[PBEsol+DMFT] La2SiO5 (P21/c), Nb substituting for Si, 1 in 4: largest long-lived d-shell local moment in the paramagnetic state = 0.750 μB, max. instantaneous d moment = 1.504 μB
[optPBE-vdW] VPd2NiGe2 (No. 115), point defect Pd_V[0], 24-atom cell, from the pure elements (remark: doubtful: it includes the strain energy of another functional's geometry): formation enthalpy = -1.2 eV
[r2SCAN] RhCoCuAl3 (No. 5), point defect Ni_Rh, 1 in 4: energy of substitution = 0.9 eV
[BEEF-vdW] Y2Pt3ZnGa4 (No. 115), point defect V_Ga[0] (site 3 of 3), 30-atom cell: DOS near EF (about ±0.4 eV) = 0.519 states/eV per atom
[r2SCAN] Ba2AgPd3Zn4 (No. 21) (remark: doubtful: the cell and its end members may not have kept one structure): formation energy referenced to the I4/mmm phases of BaAg2Zn2 and BaPd2Zn2 = 8.542 meV per atom
[HSEsol] Mg4Rh2Ag3 (P-3m1), neutral Ag-on-Rh antisite, 36-atom cell: DOS near EF (about ±0.4 eV) = 0.232 states/eV per atom
[HISS+SOC] (001) Ca2GeS4 surface (No. 70), 11.3 Å film (remark: doubtful: it includes the strain energy of another functional's geometry): surface energy σ = 0.4 J/m²
[HSE06] Zn7S4Te3 (No. 160), point defect Sb_Te (site 1 of 3), 1 in 9 (remark: doubtful: it includes the strain energy of another functional's geometry): energy of substitution = 1.6 eV
[PBEsol] orthorhombic LuFeO3: DOS near EF (about ±0.4 eV) = 0.673 states/eV per atom, spin polarization around the Fermi energy = -52.95 %, highest spin magnetic moment among all atomic sites = 2.290 μB; vs lab value: LuFeO3 (P63cm): ordered moment 2.84 μB (for Fe, at 6 K, by neutron diffraction, on a bulk sol-gel sample)
[r2SCAN+SOC] Sr2Au4ZnSi3 (No. 21): DOS near EF (about ±0.4 eV) = 0.369 states/eV per atom
[r2SCAN] Hf2Pt9Bi (No. 123), point defect V_Pt[0] (site 3 of 4), 24-atom cell, from the pure elements: formation enthalpy = 2.0 eV
[PBEsol] Hf2Ni4ZnAl (No. 164), point defect Sn_Al, 1 in 4: cell parameter a = 4.067 Å, c = 7.890 Å, average bond length at the dopant site (6 nearest neighbors) = 2.511 Å, atomic volume change ΔΩ/Ω0 = 1.309 %
[PBEsol] Ti8N4O (No. 115), point defect N_i[0], 26-atom cell: DOS near EF (about ±0.4 eV) = 0.546 states/eV per atom
[PBEsol] α-CuI2O6, point defect S_O (site 3 of 6), 1 in 24: energy of substitution = 2.0 eV
[vdW-DF-cx] (110) WRu2Al surface (No. 225), 10.7 Å film: calculated band gap = 0.0 eV
[LDA] (101) CaPb surface (No. 123), 11.2 Å film: workfunction = 3.7 eV